Computed values

Formula  Space group  Functional  Result  experiment
orthorhombic DyZn2  Imma  r²SCAN  intraband plasma frequency Ωp 4.3 eV; Fermi-surface rms of the electron group velocity 0.50 ×10⁶ m/s; total DOS at the Fermi level (both spins) 0.53 per eV per atom; electron-phonon coupling strength 0.49; electron-phonon coupling parameter for transport 0.52; phonon energy at which the cumulative transport electron-phonon coupling reaches half its total 11 meV  -
hexagonal ErPtSn  P-62m  r²SCAN  intraband plasma frequency Ωp 3.1 eV; Fermi-surface rms of the electron group velocity 0.51 ×10⁶ m/s; logarithmic average phonon frequency ω_log 9.3 meV; Allen–Dynes root-mean-square phonon frequency ω2 11 meV; Eliashberg function moment 2∫ω α²F(ω) dω 29 meV²; phonon energy ħω where cumulative λ(ω) reaches λ/2 9.7 meV  -
Ta2AlC MAX phase  -  PBEsol+SOC  intraband plasma frequency Ωp 4.8 eV; Fermi-surface rms of the electron group velocity 0.57 ×10⁶ m/s; logarithmic average phonon frequency ω_log 22 meV; Allen–Dynes root-mean-square phonon frequency ω2 37 meV; Eliashberg function moment 2∫ω α²F(ω) dω 460 meV²; phonon energy ħω where cumulative λ(ω) reaches λ/2 18 meV  -
rhombohedral Mo2C  R-3m  r²SCAN  intraband plasma frequency Ωp 6.1 eV; Fermi-surface rms of the electron group velocity 0.61 ×10⁶ m/s; logarithmic average phonon frequency ω_log 25 meV; Allen–Dynes root-mean-square phonon frequency ω2 35 meV; Eliashberg function moment 2∫ω α²F(ω) dω 640 meV²; phonon energy ħω where cumulative λ(ω) reaches λ/2 23 meV  -
hcp Hf  -  r²SCAN  intraband plasma frequency Ωp 4.3 eV; Fermi-surface rms of the electron group velocity 0.51 ×10⁶ m/s; total DOS at the Fermi level (both spins) 0.60 per eV per atom; electron-phonon coupling strength 0.40; electron-phonon coupling parameter for transport 0.44; phonon energy at which the cumulative transport electron-phonon coupling reaches half its total 11 meV  electron–phonon coupling constant = 0.34 (empirical, from tunnelling, Tc and specific heat)
orthorhombic Nb8Ge  Fmmm  r²SCAN  intraband plasma frequency Ωp 3.6 eV; Fermi-surface rms of the electron group velocity 0.34 ×10⁶ m/s; logarithmic average phonon frequency ω_log 14 meV; Allen–Dynes root-mean-square phonon frequency ω2 17 meV; Eliashberg function moment 2∫ω α²F(ω) dω 230 meV²; phonon energy ħω where cumulative λ(ω) reaches λ/2 15 meV  -
orthorhombic Li2Nd2Si3  Cmcm  r²SCAN  plasma frequency along the a axis 2.0 eV; plasma energy ħω_p in the b direction 1.4 eV; ħω_p,c 1.9 eV  -
tetragonal NbPd4  I4/m  r²SCAN  intraband plasma frequency Ωp 3.8 eV; Fermi-surface rms of the electron group velocity 0.37 ×10⁶ m/s; total DOS at the Fermi level (both spins) 0.62 per eV per atom; electron-phonon coupling strength 0.29; electron-phonon coupling parameter for transport 0.29; phonon energy at which the cumulative transport electron-phonon coupling reaches half its total 17 meV  -
hexagonal La7Ni3  P6_3mc  r²SCAN  intraband plasma frequency Ωp 1.8 eV; Fermi-surface rms of the electron group velocity 0.20 ×10⁶ m/s; total DOS at the Fermi level (both spins) 0.90 per eV per atom; electron-phonon coupling strength 1.17; electron-phonon coupling parameter for transport 1.15; phonon energy at which the cumulative transport electron-phonon coupling reaches half its total 6.8 meV  -
B11 TiAu  P4/nmm  r²SCAN  intraband plasma frequency Ωp 4.1 eV; Fermi-surface rms of the electron group velocity 0.46 ×10⁶ m/s; total DOS at the Fermi level (both spins) 0.50 per eV per atom; electron-phonon coupling strength 0.24; electron-phonon coupling parameter for transport 0.24; phonon energy at which the cumulative transport electron-phonon coupling reaches half its total 15 meV  -
HfZrAl4  F-43m  r²SCAN  intraband plasma frequency Ωp 1.6 eV; Fermi-surface rms of the electron group velocity 0.32 ×10⁶ m/s; logarithmic average phonon frequency ω_log 21 meV; Allen–Dynes root-mean-square phonon frequency ω2 25 meV; Eliashberg function moment 2∫ω α²F(ω) dω 44 meV²; phonon energy ħω where cumulative λ(ω) reaches λ/2 20 meV  -
SrAuAl  P213  r²SCAN  intraband plasma frequency Ωp 2.6 eV; Fermi-surface rms of the electron group velocity 0.55 ×10⁶ m/s; logarithmic average phonon frequency ω_log 10 meV; Allen–Dynes root-mean-square phonon frequency ω2 17 meV; Eliashberg function moment 2∫ω α²F(ω) dω 50 meV²; phonon energy ħω where cumulative λ(ω) reaches λ/2 10 meV  -
cubic Ba2MnReO6  Fm-3m  GGA-PBEsol  ħω_p (majority spin) 2.0 eV; density of states at the Fermi energy in the majority spin channel 0.19 per eV per atom; electron-phonon coupling strength in the majority-spin channel 1.99; majority-spin transport electron-phonon coupling constant 2.40; ħω_p (minority spin) 2.2 eV; minority-spin density of states at the Fermi level 0.27 per eV per atom  -
BaCaAg4  P6/mmm  r²SCAN  intraband plasma frequency Ωp 4.3 eV; Fermi-surface rms of the electron group velocity 0.77 ×10⁶ m/s; total DOS at the Fermi level (both spins) 0.31 per eV per atom; electron-phonon coupling strength 0.22; electron-phonon coupling parameter for transport 0.21; phonon energy at which the cumulative transport electron-phonon coupling reaches half its total 6.7 meV  -
tetragonal YB2C2  P4/mbm  r²SCAN  plasma frequency along the a axis 5.2 eV; ħω_p,c 5.2 eV  -
hexagonal TiNiIr  P6_3/mmc  r²SCAN  plasma frequency along the a axis 4.0 eV; ħω_p,c 4.6 eV  -
epsilon-FeSi-type NiSi  -  r²SCAN  intraband plasma frequency Ωp 2.9 eV; Fermi-surface rms of the electron group velocity 0.36 ×10⁶ m/s; total DOS at the Fermi level (both spins) 0.27 per eV per atom; electron-phonon coupling strength 0.24; electron-phonon coupling parameter for transport 0.26; phonon energy at which the cumulative transport electron-phonon coupling reaches half its total 18 meV  NiSi (Pnma): plasma energy = 3.8 eV (Drude fit to optical constants)
α-WB  -  r²SCAN  intraband plasma frequency Ωp 5.9 eV; Fermi-surface rms of the electron group velocity 0.70 ×10⁶ m/s; logarithmic average phonon frequency ω_log 25 meV; Allen–Dynes root-mean-square phonon frequency ω2 37 meV; Eliashberg function moment 2∫ω α²F(ω) dω 630 meV²; phonon energy ħω where cumulative λ(ω) reaches λ/2 20 meV  -
Ir2NbAl  P4/mmm  PBEsol+SOC  intraband plasma frequency Ωp 6.4 eV; Fermi-surface rms of the electron group velocity 0.70 ×10⁶ m/s; logarithmic average phonon frequency ω_log 16 meV; Allen–Dynes root-mean-square phonon frequency ω2 18 meV; Eliashberg function moment 2∫ω α²F(ω) dω 160 meV²; phonon energy ħω where cumulative λ(ω) reaches λ/2 16 meV  -
hexagonal SrAlSi  P-6m2  r²SCAN  intraband plasma frequency Ωp 4.0 eV; Fermi-surface rms of the electron group velocity 0.63 ×10⁶ m/s; total DOS at the Fermi level (both spins) 0.39 per eV per atom; electron-phonon coupling strength 0.74; electron-phonon coupling parameter for transport 0.71; phonon energy at which the cumulative transport electron-phonon coupling reaches half its total 13 meV  -
hexagonal BaPt5  P6/mmm  r²SCAN  plasma frequency along the a axis 4.0 eV; ħω_p,c 5.0 eV  -
orthorhombic MoNi3  Pmmn  r²SCAN  plasma frequency along the a axis 2.8 eV; plasma energy ħω_p in the b direction 5.7 eV; ħω_p,c 2.4 eV  -
C14 Laves phase DyMg2  P63/mmc  r²SCAN  intraband plasma frequency Ωp 3.3 eV; Fermi-surface rms of the electron group velocity 0.35 ×10⁶ m/s; total DOS at the Fermi level (both spins) 0.87 per eV per atom; electron-phonon coupling strength 0.44; electron-phonon coupling parameter for transport 0.44; phonon energy at which the cumulative transport electron-phonon coupling reaches half its total 8.4 meV  -
Zr6RuSb2  P-62m  PBEsol+SOC  intraband plasma frequency Ωp 3.0 eV; Fermi-surface rms of the electron group velocity 0.25 ×10⁶ m/s; logarithmic average phonon frequency ω_log 13 meV; Allen–Dynes root-mean-square phonon frequency ω2 15 meV; Eliashberg function moment 2∫ω α²F(ω) dω 190 meV²; phonon energy ħω where cumulative λ(ω) reaches λ/2 13 meV  -